Computed values

[BEEF-vdW] gillespite (BaFeSi4O10): calculated smallest direct band-gap energy Eg,dir = 1.41 eV
[G0W0@PBE] TlTaS3 in Pnma, on the r2SCAN structure: calculated smallest direct band-gap energy Eg,dir = 1.21 eV [lab value: band gap 0.78 eV (chain structure of edge-sharing double octahedra, powder, optical measurement)]